First-principles data

DFT (PBEsol) gives MgCd2Zn3Te6 (space group Cm) a hole mass (harmonic mean over directions) of 0.205 m_e.

DFT (r2SCAN) gives tetragonal SnSi<sub>4</sub> (space group I-4m2) ((001) plane strained biaxially by -1%) an energy relative to the unstrained cell of 2.178 meV/atom and a mean in-plane stress, positive in tension of -1.560 GPa.

HSE12s predicts that cubic perovskite FeSrO<sub>3</sub> (parallel spin alignment) has a net moment of 0.80 μB/atom. In experiments on FeSrO3 (Pm-3m), the saturation moment per atom is 0.7 μB (in a saturating field, 4 K, pulsed-field magnetization along [111]).

DFT (r2SCAN) predicts that monoclinic Ge<sub>5</sub>C<sub>7</sub> (space group Cm) (biaxially strained by -3.6% in the (001) plane, cell otherwise fixed) has a density of states within about 0.4 eV of the Fermi level of 0.172 states/eV per atom and a mean in-plane stress, positive in tension of -18.01 GPa.